Computed values

1. (001)-oriented ordered Mg0.8Zn0.2O surface in #71, thickness t = 7.4 Å: DFT-PBE computed energy band gap 1.71 eV
2. r-boron nitride, two-dimensional (2D) nanosheet, 3-layer-thick film: vdW-DF2 computed energy band gap 4.32 eV [experiment: BN (R3m): optical gap = 6.15 eV (film, 1 layer, 4 K, deep-UV reflectance contrast)]
3. Sb2Te3 (diantimony tritelluride) in #12: r2SCAN0 computed energy band gap 1.08 eV [experiment: Sb2Te3 (tetradymite, R-3m): band gap = 0.3 eV (298 K)]
4. B2AlAsSb2 in P3m1: DFT (r2SCAN) computed energy band gap 0.80 eV
5. 3R-WS2 in R3m, sheet, 2 layers: HSE06@PBE computed energy band gap 1.89 eV [experiment: WS2 (R3m): optical gap = 2.02 eV (film, 1 layer, photoluminescence band centre)]
6. K2NiF4-type ZrBa2O4: mBJ computed energy band gap 4.02 eV
7. Al3In3Sb2PAs3 in #157: DFT (LDA) computed energy band gap 0.15 eV
8. ordered Sn0.5Ge0.5Bi2Te4 in #8: PBEsol+D3(BJ) computed energy band gap 0.21 eV
9. ordered Sn0.25Ge0.5Si0.25 in #24: DFT (r2SCAN) computed energy band gap 0.39 eV
10. Fe2CoMn in P4/mmm: DFT-PBEsol computed energy band gap 0.00 eV
11. (11-20)-oriented ordered Cs0.5K0.5Br surface in #166, thickness t = 5.0 Å: hybrid DFT (HSE06) computed energy band gap 5.08 eV
12. TaSe2, sheet: DFT (LDA) computed energy band gap 0.00 eV
13. MgGeN2 (magnesium germanium nitride) in #160, (11-20) facet, thickness t = 8.0 Å: r2SCAN+D3(BJ) computed energy band gap 1.05 eV [experiment: MgGeN2 (Pna21): band gap = 4.28 eV (film, optical transmittance)]
14. Ti (titanium) in #225, (110) facet, thickness t = 10.0 Å: DFT-PBEsol computed energy band gap 0.00 eV [experiment: bulk Ti (P63/mmc): band gap = 0 eV (a metal, no gap)]
15. alpha-platinic oxide in #164, two-dimensional (2D) nanosheet, 2-layer-thick film: revTPSS computed energy band gap 1.67 eV [experiment: PtO2 (P-3m1): band gap = 1.8 eV (nanostructure, quoted from Jin et al.)]
16. InAl2P3 in P3m1, (11-20) surface, 7.9 Å film: PBE+D3 computed energy band gap 1.43 eV